Calculated properties

WSeTe (P-3m1), sheet, 2 layers; HSE06@PBE; calculated band-gap energy 1.34 eV
Fe3CoPdNi (Amm2, #38); DFT (PBEsol); calculated band-gap energy 0.00 eV
Pb3SnO4 (Pm, #6); LAK; calculated band-gap energy 1.98 eV
(010)-oriented ZrO2 surface (Pnma, #62), 6.0 Å thick; hybrid DFT (HSE06); calculated band-gap energy 6.29 eV; vs lab value: ZrO2 (phase not stated): band gap = 5.8 eV (gate oxide)
BAs (P63/mmc), sheet, 4 layers; DFT-LDA; calculated band-gap energy 0.00 eV; vs lab value: bulk BAs (cubic (zinc blende), F-43m): band gap = 1.82 eV (single crystal, 300 K, UV-visible absorption)
B3Sb2As (Imm2, #44); optB86b-vdW; calculated band-gap energy 0.70 eV
NbW (Cmmm), (100) surface, 11.2 Å film; DFT (PBE); calculated band-gap energy 0.00 eV
Sc5AlIn2N8 (P2, #3); DFT (PBEsol); calculated band-gap energy 1.27 eV